Computed values

crystal	space group	system	theory	remark	result	measured
MnCrO3	R3	-	PET-OMat-S (machine-learned potential)	-	second-order elastic constant C44 83.17 GPa; isotropic Poisson ratio (VRH) 0.302; longitudinal wave velocity of the polycrystalline aggregate 7.557 km/s; transverse acoustic velocity vT in polycrystalline form 4.027 km/s; ΘD (elastic) 611.4 K	-
Na2H2OSe	Pm	at 8 GPa	PBE	-	electron band mass 0.31 m_e	-
PdCu5Sn2	Pm	-1% uniaxial strain along [100]	r2SCAN	-	unit cell dimension a 4.726 Å; b-axis lattice constant 4.397 Å; unit-cell edge length c 5.530 Å; ρ 9.561 g/cm³; average nearest-neighbor distance 2.626 Å; smallest first-neighbour distance of copper 2.569 Å	-
KAgBr2	P-3m1	-1.5% biaxial strain in the (0001) plane	PBEsol	-	unit cell dimension a 4.172 Å; unit-cell edge length c 7.329 Å; ρ 4.611 g/cm³; average nearest-neighbor distance 2.946 Å; smallest first-neighbour distance of potassium 3.215 Å; longest K bond length in the first coordination shell 3.665 Å	-
rock-salt aluminum nitride	-	+2% uniaxial strain along [111]	PBEsol+D3	-	lowest zone-center optical phonon frequency (negative if imaginary) 464.8 1/cm	-
WMoN2	P-6m2	-1% biaxial strain in the (0001) plane	PBE	-	lowest zone-center optical phonon frequency (negative if imaginary) 111.5 1/cm	-
TaWSSe3	Pm	-	PBE	-	near-Fermi-level density of states (DOS, window half-width ≈ 0.4 eV) 0.326 states/eV per atom	-
HfNb2N3	I4/mmm	+1.5% biaxial strain in the (110) plane, other dimensions held	PBEsol	-	calculated bandgap energy 0.00 eV	-
KYSi2O6	I-42m	-	AM05	-	calculated bandgap energy 3.49 eV	-
Ir2Co5Ni	C2/m	-1.6% uniaxial strain along [100]	MACE-MPA-0 (machine-learned potential)	-	volume 12.0 Å³/atom	-
Ru2RhPt	P3m1	-1.2% uniaxial strain along [1-100]	SevenNet-0 (machine-learned potential)	-	volume 14.5 Å³/atom	-
PbPt3S4	Pmmm	-	r2SCAN	doubtful: it includes the strain energy of another functional's geometry	E_f -0.40 eV/atom	-
BaAl2HfO6	R32	-	PBE0	-	calculated bandgap energy 5.54 eV	-
α-titanium nitride bromide	-	-1.5% biaxial strain in the (001) plane	PBE+D3(BJ)	-	longest Ti bond length in the first coordination shell 2.001 Å; strain perpendicular to the (001) plane 1.193 %	-
2H-SiC	P63mc	-1.2% uniaxial strain along [1-100]	PBEsol+D3	-	strain-induced change in total energy 2.235 meV/atom; σ_uniaxial (tensile > 0) -5.778 GPa	-
Ba3ZrTi2O9	Amm2	+2% biaxial strain in the (001) plane, other dimensions held	r2SCAN	-	electron band mass 1.67 m_e	-
Sr2ZrTiO6	P4/mmm	P4/mmm order with 67% unlike pairs	PET-OMat-S (machine-learned potential)	-	energy relative to the Fm-3m ordering 12.48 meV/atom	-
TiSSe	-	sheet, on the lattice of SnSSe	LDA	-	calculated bandgap energy 0.26 eV	-
orthorhombic zinc silicon nitride	Pna21	+1% uniaxial strain along [100]	MACE-MPA-0 (machine-learned potential)	-	strain-induced change in total energy 0.947 meV/atom; σ_uniaxial (tensile > 0) 2.869 GPa	-
KLaRuO4	I4mm	-	PBEsol	-	density of states at the Fermi level 0.548 states/eV per atom	-
gallium phosphide (GaP)	R-3m	-1% biaxial strain in the (11-20) plane	PBEsol	-	volume 19.9 Å³/atom	unstrained GaP (F-43m): volume = 20.24 Å³/atom (diffraction)
ScInGa2O6	P-3m1	-	PBE	-	volume 11.7 Å³/atom	-
In6BP5As2	I4mm	-	r2SCAN	-	E_f 0.05 eV/atom	-
HfMoO5	I4mm	at 5 GPa	optB88-vdW	-	volume 18.7 Å³/atom	-